Calculated properties

| Formula | Symmetry | Case | Method | Remark | Result | measured |
|---|---|---|---|---|---|---|
| Cd5Sn3Se8 | R-3m | +3% biaxial strain in the (0001) plane | PET-OMat-S (machine-learned potential) | - | lowest optical phonon at the zone centre (negative if imaginary) -43.76 cm⁻¹ | - |
| TaW4Ru intermetallic | P-3m1, trigonal | - | HISS | - | density of states within about 0.2 eV of the Fermi level 0.468 states/eV per atom | - |
| RbCsY2Se4 | P-6m2 | - | PET-OMAD-S (machine-learned potential) | - | bulk modulus 37 GPa | - |
| magnesium boron nitride | P4/mmm, tetragonal | -1.5% biaxial strain in the (001) plane | PBEsol | - | volume 10.4 Å³/atom | unstrained Mg3BN3 (P63/mmc): volume 12.46 Å³/atom (diffraction) |
| AlB3Sb4 | R3m | - | PBEsol | - | bulk modulus 80 GPa | - |
| Nb4Au3 | P6/mmm | on the lattice of Nb4Cu3 | MS-PBEl | doubtful | density of states within about 0.2 eV of the Fermi level 0.679 states/eV per atom | - |
| VZn3 | P63/mmc | - | PBEsol+DMFT | - | largest lasting moment of a d shell in the paramagnet 2.056 μB; largest instantaneous moment of a d shell 2.809 μB | - |
| CsAsSTe | R3m | - | HSE06 | - | energy of formation -0.42 eV/atom | - |